DFT results

DFT (r2SCAN) run on AlRu₂Mo (Fm3̄m, cubic) finished: elastic stiffness c44 = 121.1 GPa, Drude plasma energy ħω_p averaged over directions = 3.877 eV, ρ × λ (directional average) = 10.69 10⁻¹⁶ Ω m², Poisson's ratio ν_H in the Hill approximation = 0.334, longitudinal acoustic velocity (polycrystalline average) = 6.392 km/s, v_t (polycrystal) = 3.191 km/s
TPSS run on BaSn (Cmcm) (remark: doubtful: it includes the strain energy of another functional's geometry) finished: formation energy = -0.8 eV per atom
WC run on ZrTiC₂ (I4₁/amd, tetragonal) (remark: doubtful: it includes the strain energy of another functional's geometry) finished: formation energy = -0.9 eV per atom
DFT (r2SCAN) run on ScAuGe (P63mc), -4.5% biaxial strain in the (0001) plane (remark: doubtful) finished: density of states N(E) averaged over approximately E_F ± 0.2 eV = 0.203 states/eV per atom
DFT (PBEsol) run on NaCsS (P4/nmm, tetragonal), at 1 GPa finished: volumetric strain = -3.816 %
rev-vdW-DF2 run on boron nitride (Fmm2, orthorhombic), under biaxial strain of +0.5% in the (010) plane finished: maximum distance from N to its first-shell neighbors = 1.458 Å, lattice strain Δd/d_0 of the (010) planes = 0.036 %
DFT (PBEsol) run on YKS₂ (R3̄m, rhombohedral), at 2 GPa finished: volumetric strain = -3.810 %
DFT (PBEsol) run on cubic boron arsenide finished: direction-averaged hole mass m_h (harmonic mean) = 0.229 m_0, polycrystalline shear modulus in the Voigt-Reuss-Hill approximation = 127.8 GPa, Hill Young's modulus E_H = 294.4 GPa, elastic stiffness c11 = 276.7 GPa, elastic stiffness c12 = 72.91 GPa, elastic stiffness c44 = 148.7 GPa; vs measured: shear modulus = 128 GPa (zincblende, single crystal, averaged), Young's modulus = 388 GPa (cubic, single crystal), C11 = 285 GPa (cubic, single crystal, 298 K), C12 = 76 GPa (single crystal, 295 K, picosecond interferometry), C44 = 149 GPa (cubic, single crystal, 298 K)